Calculated properties

AsSeCl (P21/m), sheet, 1 layer
functional: GW (G0W0@PBEsol)
theoretical VBM–CBM gap: 2.39 eV

tetragonal MgCoGe (magnesium cobalt germanide) (P4/nmm), (100)-oriented surface, 5.8 Å thick film
functional: HISS
theoretical VBM–CBM gap: 0.00 eV

alpha-lithium iridate (C2/m)
functional: HSE06 hybrid DFT
theoretical VBM–CBM gap: 1.51 eV
measured: band gap = 0.34 eV (optical conductivity onset)

rhombohedral Sr2AsAt (R-3m)
functional: HSE06 hybrid DFT
theoretical VBM–CBM gap: 2.09 eV

Ti3Ru (Cmcm), (010) surface, 8.8 Å film
functional: HSE12s
theoretical VBM–CBM gap: 0.00 eV

ceria (cerium dioxide) (Fm-3m)
functional: HSE06 hybrid DFT
theoretical VBM–CBM gap: 3.60 eV
measured: band gap = 3.2 eV (fluorite, single crystal, UV-visible absorption)

orthorhombic MgGe2O5 (Pbam)
functional: r2SCAN meta-GGA
theoretical VBM–CBM gap: 3.59 eV

Hf3RhS6 (R-3), (11-20) surface, 12.1 Å film
functional: HSE06 hybrid DFT
theoretical VBM–CBM gap: 0.00 eV

hexagonal BaPdO3 (barium palladium oxide) (P6_3mc)
functional: HISS
theoretical VBM–CBM gap: 4.32 eV

rhombohedral Sn3TeSe8 (R-3m), nanosheet, 2L
functional: rVV10
remark: doubtful: the gap is so narrow that the bands may be crossed or inverted
theoretical VBM–CBM gap: 0.04 eV

(001) monoclinic Mg-Ir-Zn compound Mg2IrZn2 surface (C2/c), 6.6 Å thick film
functional: HSE06 hybrid DFT
theoretical VBM–CBM gap: 0.00 eV

Zr-Au-In compound ZrAuIn, slab cut parallel to the (10-10) plane, slab thickness of about 12 Å, surface indexed in the ordered cell
functional: HSE06 hybrid DFT
theoretical VBM–CBM gap: 0.00 eV

tetragonal Mg-Zr-Rh compound MgZr4Rh5 (P4/mmm)
functional: r2SCAN meta-GGA
theoretical VBM–CBM gap: 0.00 eV

orthorhombic Fe-Ir compound Fe3Ir (Pmmn)
functional: DFT-LDA
theoretical VBM–CBM gap: 0.00 eV

trigonal Ca6Sn2O (calcium tin oxide) (P-3m1)
functional: OFR2
remark: doubtful: the gap is so narrow that the bands may be crossed or inverted
theoretical VBM–CBM gap: 0.11 eV

Mg3Y3RhPd2 (P-62m)
functional: r²SCAN+D3(BJ)-ATM
theoretical VBM–CBM gap: 0.00 eV

Mn2FeAs (F-43m), (110) surface, 4.0 Å film
functional: HISS
theoretical VBM–CBM gap: 0.00 eV

NiZrGeAs (P4/nmm), (100) surface, 7.4 Å film
functional: HSE06 hybrid DFT
theoretical VBM–CBM gap: 0.00 eV

(100) tetragonal Mg-La-Ir compound Mg4LaIr2 surface (P4_2/mnm), 4.2 Å thick film
functional: HSE06 hybrid DFT
theoretical VBM–CBM gap: 0.00 eV

Mg2HgZnTe4 (P3m1), (11-20) surface, 9.0 Å film
functional: HSE06 hybrid DFT
theoretical VBM–CBM gap: 2.42 eV

orthorhombic Zr4N3O (Cmmm)
functional: HSE06 hybrid DFT
theoretical VBM–CBM gap: 0.00 eV

orthorhombic Nb-Ru-Ni-Al compound NbRu2NiAl2 (Amm2)
functional: r²SCAN+rVV10
theoretical VBM–CBM gap: 0.00 eV

(010) monoclinic strontium disulfide surface (C2/c), 9.0 Å thick film
functional: optB88-vdW
theoretical VBM–CBM gap: 1.50 eV
measured: SrS2 (C2/c): band gap = 2.47 eV (nanostructure, diffuse reflectance)

(110) cubic Li-Sc-Pd-Sn compound LiScPdSn surface (F-43m), 4.6 Å thick film
functional: MGGAC
theoretical VBM–CBM gap: 0.28 eV